[SevenNet-l3i5 (machine-learned potential)] InSb (Fm-3m, no. 225), constrained to the InAs lattice: B0 = 116 GPa [measured: unstrained InSb (F-43m): bulk modulus 46.6 GPa (300 K, from measured elastic constants)]
[PBEsol] CsICl2 (R-3m, no. 166): unit-cell parameter a = 6.215 angstrom, cell length c = 12.32 angstrom, mass per unit volume = 3.998 g/cm^3, ⟨dNN⟩ = 2.809 angstrom, shortest bond length from Cl to its first coordination sphere = 2.540 angstrom, maximum distance from Cl to its first-shell neighbors = 2.540 angstrom [measured: a = 6.33, c = 12.21 Å (F5_1), density 3.86 g/cm³]